Simulation summary

1. rhombohedral Ru$_{3}$NiSi$_{4}$ (R3), lattice fixed to that of Fe$_{3}$NiSi$_{4}$: DFT-PBEsol calculated band gap 0.0 eV
2. rhombohedral Cd$_{2}$Zn$_{3}$SSe$_{4}$ (R3m): PBEsol+D3(BJ) calculated band gap 1.0 eV
3. monoclinic SrPb$_{5}$Te$_{6}$ (C2/m): DFT-PBEsol calculated band gap 1.0 eV
4. trigonal GaAl$_{3}$N$_{2}$P$_{2}$ (P3m1): SCAN calculated band gap 0.0 eV
5. tetragonal Ba$_{2}$IrRhNb$_{2}$F$_{2}$ (P$\bar{4}$m2): vdW-DF-cx calculated band gap 0.0 eV
6. tetragonal HfTiMoPd (P4mm), ε$_{biax}$ = +2.4% in the (001) plane: DFT-PBEsol calculated band gap 0.0 eV
7. monoclinic Au$_{2}$SnBi (Cm): DFT (r2SCAN) calculated band gap 0.0 eV
8. LiZn2GaS4 (I-42m), -0.8% biaxial strain in the (100) plane: PBEsol+D3 calculated band gap 2.4 eV
9. Ti2S3Te (P3m1), at 4 GPa: HSE12s calculated band gap 0.0 eV
10. trigonal CaYCu$_{2}$Sn$_{2}$ (P$\bar{3}$m1): AM05 calculated band gap 0.0 eV
11. orthorhombic Hf$_{6}$Co$_{4}$Cu$_{5}$Au (Amm2), ε = -2.4% along [001], all other strain components zero: hybrid DFT (HSE06) calculated band gap 0.0 eV
12. tetragonal La$_{2}$Pd$_{4}$P$_{3}$ (I$\bar{4}$m2): hybrid DFT (HSE06) calculated band gap 0.0 eV
13. BaCdAsF (P4/nmm), +0.75% uniaxial strain along [001]: evGW0@PBEsol calculated band gap 1.7 eV
14. orthorhombic SbGaS$_{2}$Se (Cmc2$_{1}$): PBEsol+D3 calculated band gap 1.4 eV
15. monoclinic SnSeO$_{5}$ (C2/c): LAK calculated band gap 2.6 eV
16. tetragonal MgZn$_{2}$O$_{3}$ (I$\bar{4}$m2): HSE06@PBE calculated band gap 3.2 eV; vs expt.: MgZn2O3 (alloy, P63mc): band gap = 3.99 eV (film, optical transmission)
17. hexagonal RbKInP (P6$_{3}$mc), lattice fixed to that of RbKNaP: sX-LDA calculated band gap 0.4 eV
18. Ge6Se5Te (C2/m), +3% uniaxial strain along [100]: DFT-PBEsol calculated band gap 0.0 eV
19. cubic Ba$_{2}$IrO$_{6}$ (Fm$\bar{3}$m), ε$_{biax}$ = +1.5% in the (110) plane: DFT-PBEsol calculated band gap 0.0 eV
20. monoclinic Cd$_{3}$Zn$_{2}$Se$_{3}$TeS (Cm): hybrid DFT (HSE06) calculated band gap 1.3 eV
21. SrLuAgSSe2 (Cmcm): HLE17 calculated band gap 2.6 eV
22. tetragonal LuInSn$_{2}$ (P4/nmm), applied [110]–[001] shear of +1.5%: HSEsol calculated band gap 0.0 eV
23. Sn2Si4C3Ge3 (Pmm2), +2% biaxial strain in the (010) plane, other dimensions held: TPSS calculated band gap 0.0 eV
24. tetragonal AuAg$_{8}$ (I4/mmm), ε$_{biax}$ = +0.5% in the (001) plane: OFR2 calculated band gap 0.0 eV
25. orthorhombic Nb$_{15}$Co (Cmmm): hybrid DFT (HSE06) calculated band gap 0.0 eV
26. Pd3ZrSSe4 (P3m1): hybrid DFT (HSE06) calculated band gap 0.0 eV
27. monoclinic Ag$_{2}$Te$_{2}$S (C2/m), uniaxial [010] strain of +3%: hybrid DFT (HSE06) calculated band gap 0.0 eV
28. tetragonal IrAlO$_{4}$ (I4$_{1}$md): hybrid DFT (HSE06) calculated band gap 0.0 eV
29. SrMoF6 (C2/m): DFT-PBEsol calculated band gap 0.0 eV
30. monoclinic V$_{2}$Sn$_{3}$Te$_{10}$ (C2/m): HSE06+D3(BJ) calculated band gap 0.0 eV
31. monoclinic SnPt$_{4}$S$_{10}$ (C2/m), under 1.5 GPa: HSE06+D3(BJ) calculated band gap 1.2 eV
32. SrHfO3 (P63mc), at 15 GPa: hybrid DFT (HSE06) calculated band gap 4.0 eV; vs expt.: SrHfO3 (cubic perovskite, Pm-3m) at ambient pressure: band gap = 6.1 eV